Calculated properties

Within RPBE, alpha-Na2B4O7 (space group P-1) is found to have an average volume per atom of 12.4 Å^3/atom. When it is measured, the volume is 10.13 Å³/atom (diffraction).

zinc-blende manganese sulfide was studied in vdW-DF2, where its transverse optical phonon frequency at the Γ point equals 260 cm⁻¹.

Within r²SCAN, at 300 K with vibrations, alpha-tungsten is found to have an average volume per atom of 16.0 Å^3/atom. Measurements on it find a volume of 15.85 Å³/atom (diffraction).

iridium disulfide (space group Pnma, #62) was studied in r²SCAN+D4, where its average volume per atom equals 16.6 Å^3/atom. Measurements on it find a volume of 16.54 Å³/atom (diffraction).

tetragonal thallium monoselenide was studied in hybrid DFT (HSE06), where its calculated smallest direct gap equals 1.28 eV. In experiments on it, the smallest direct gap is 1.05 eV (along c, polarised optical measurement).

ZnNd2BaO5 (space group I4/mcm, #140) was studied in HSE06+D3, where its unit cell dimension a equals 6.690 Å and its unit cell dimension c equals 11.438 Å. In the lab, it shows a = 6.775, c = 11.548 Å (diffraction).

magnesium ferrite (space group Imma, #74) (after r2SCAN+U structural relaxation) was studied in hybrid DFT (HSE06) (remark: on the structure from r²SCAN+U), where its ε_∞ equals 4.67.

zirconium triiodide (space group Pmmn, #59) was studied in DFT (r2SCAN), where its unit cell dimension a equals 6.697 Å, its unit cell dimension b equals 13.134 Å and its unit cell dimension c equals 7.595 Å. As measured, ZrI3 (Pmmn) has a = 6.679, b = 12.594, c = 7.292 Å (293 K, diffraction, on the paper's own axes).

cubic zirconium carbide was studied in MS2, where its average volume per atom equals 12.9 Å^3/atom. Experiment gives ZrC (Fm-3m) a volume of 12.98 Å³/atom (298 K, diffraction).

Within PBE0, barium zinc pyrophosphate (space group P-1, #2) is found to have a calculated band gap E_g of 7.21 eV.

Within B3LYP, zinc bromide (space group I4_1/acd, #142) (remark: it relaxed far from the starting structure) is found to have a unit cell dimension a of 13.357 Å and a unit cell dimension c of 21.716 Å. Measurements on it find a = 11.389, c = 21.773 Å (diffraction).

Within revPBE, olivine lithium iron phosphate is found to have an E_f of -1.81 eV per atom. When it is measured, the formation enthalpy is -1616 kJ/mol (triphylite, 298 K).

Within optB88-vdW, hcp Tm (space group P63/mmc) is found to have an average volume per atom of 29.4 Å^3/atom. As measured, it has a volume of 30.10 Å³/atom (diffraction).

CaC2-type barium carbide was studied in HSE06+D3, where its E_f equals 0.01 eV per atom. Experimentally, it has a formation enthalpy of -17.7 kcal/mol (298 K).

CuSr2O2Br2 (space group I4/mmm, #139) was studied in DFT-LDA, where its average volume per atom equals 18.2 Å^3/atom. Experiment gives it a volume of 19.50 Å³/atom (diffraction).

perovskite TiYO3 (space group Pnma, #62) was studied in B3LYP, Reuss's bound, as under hydrostatic pressure, where its incompressibility equals 166 GPa. Measurements on TiYO3 (Pnma) find a bulk modulus of 163 GPa (orthorhombic perovskite (GdFeO3 type), 295 K, synchrotron powder XRD in diamond-anvil cell).